DFT results

ScLiS$_{2}$ (R3m, No. 160) was studied in DFT (PBE), where its electron effective mass m* equals 1.83 m0.
AlBaSiH (P3m1, No. 156) was studied in DFT (PBEsol), where its volume per atom equals 20.4 Å^3/atom.
A sheet of FeI2 (+2.4% biaxial strain in its plane) was studied in DFT (PBE), where its net magnetization equals 1.33 Bohr magnetons per atom.
Ni$_{9}$PtFe$_{2}$ (P4/mmm, No. 123) (+1% biaxial strain in the (001) plane) was studied in DFT (PBEsol), where its strain along the (001) plane normal equals -1.189 %.
Within DFT (LDA), AuBiH4 (Cmmm) is found to have a density of states within about 0.2 eV of the Fermi energy of 0.246 states/eV per atom.
ordered SrHf$_{0.5}$Ti$_{0.5}$O$_{3}$ (Fm$\bar{3}$m, No. 225) (+1.6% biaxial strain in the (001) plane) was studied in PET-MAD-S 1.6 (machine-learned potential), where its volume per atom equals 13.2 Å^3/atom.
Within DFT (PBE), a sheet of In4SSe3Te2 is found to have a theoretical energy gap of 0.00 eV.
ZrSi$_{3}$O$_{8}$ (C2, No. 5) was studied in PBE+rVV10L+U, where its electron effective mass m* equals 0.64 m0.
GePb$_{5}$C$_{2}$ (R3m, No. 160) was studied in PET-MAD-S 1.6 (machine-learned potential), where its lowest optical phonon frequency at Γ (imaginary shown as negative) equals 12.31 cm⁻¹.
Ag$_{2}$Se (P2$_{1}$/c, No. 14) (on the lattice of Ag2Te) was studied in DFT (r2SCAN), where its theoretical energy gap equals 0.00 eV. Experimentally, unstrained Ag2Se (P212121) has a band gap of 0.2 eV (polycrystal).
Within DFT (PBEsol), GaYBa$_{2}$S$_{5}$ (Cmc2$_{1}$, No. 36) (-0.5% biaxial strain in the (010) plane) is found to have a unit cell dimension a of 3.983 Å, a lattice constant b of 18.01 Å, a length of lattice vector c of 12.70 Å, a density ρ of 4.327 g cm⁻³, a mean NN distance of 2.579 Å and a minimum first-shell coordination distance d$_{min}$ of S of 2.223 Å.
rocksalt HfC was studied in DFT (r2SCAN), where its volume per atom equals 12.4 Å^3/atom.
ε-SnAg$_{3}$ (Pmmn, No. 59) (+0.8% biaxial strain in the (010) plane) was studied in DFT (PBE), where its density of states within about 0.2 eV of the Fermi energy equals 0.281 states/eV per atom, its E$_{strain}$ equals 0.851 meV atom⁻¹ and its mean biaxial stress (tension positive) equals 0.902 GPa.
Within DFT (PBEsol), ordered Li$_{3}$OCl$_{0.5}$Br$_{0.5}$ (P4/mmm, No. 123) is found to have a lowest optical phonon frequency at Γ (imaginary shown as negative) of 111.9 cm⁻¹, an average ε$_{∞}$ of 3.464, a static refractive index n(0) averaged over directions of 1.861 and a n$_{e}$ − n$_{o}$ of -0.004.
Within DFT (PBE), ReWO$_{6}$ (P4/mmm, No. 123) is found to have a density of states at the Fermi level of 0.173 states/eV per atom.
Ga$_{4}$NiFeLa$_{2}$ (Amm2, No. 38) was studied in WC (remark: doubtful: it includes the strain energy of another functional's geometry), where its enthalpy of formation equals -0.53 eV/atom.
Within DFT (PBE), tetragonal TiBaO$_{3}$ (+0.75% biaxial strain in the (001) plane) is found to have an E$_{strain}$ of 1.024 meV atom⁻¹ and a mean biaxial stress (tension positive) of 1.704 GPa.
Within DFT (r2SCAN), L21 GaMnNi$_{2}$ is found to have a density of states within about 0.2 eV of the Fermi energy of 0.677 states/eV per atom, a ⟨v$_{F}$⟩ of 4.366 10⁵ m/s, an electron spin polarization in an energy window around E$_{F}$ of -48.00 % and a largest single-site spin moment (m$_{max}$) of 3.694 μB. Experimentally, it has an ordered moment of 2.74 μB (L2_1, for Mn, extrapolated to 0 K by fit, polarised neutron scattering).
NiCo$_{2}$CrB$_{4}$ (Pm, No. 6) was studied in DFT (LDA) (remark: doubtful: it includes the strain energy of another functional's geometry), where its enthalpy of formation equals -0.43 eV/atom.
In$_{4}$N$_{3}$As (Pmm2, No. 25) (at 5 GPa) was studied in TPSS, where its volume per atom equals 17.8 Å^3/atom.
Within GW (G0W0@LDA), CuAu-ordered Al$_{0.5}$Ga$_{0.5}$As (P$\bar{4}$m2, No. 115) is found to have a theoretical energy gap of 1.28 eV.
LiFePO4 (Fdd2) was studied in DFT (PBE), where its volume per atom equals 10.6 Å^3/atom. Measurements on LiFePO4 (Pnma) find a volume of 10.39 Å³/atom (293 K, diffraction).
A sheet of InSe (+3% biaxial strain in its plane) was studied in PBE0@PBE, where its ionization potential (IP) equals 6.61 eV.
Within DFT (PBEsol), NaO (P-62m) is found to have an electron effective mass m* of 0.72 m0.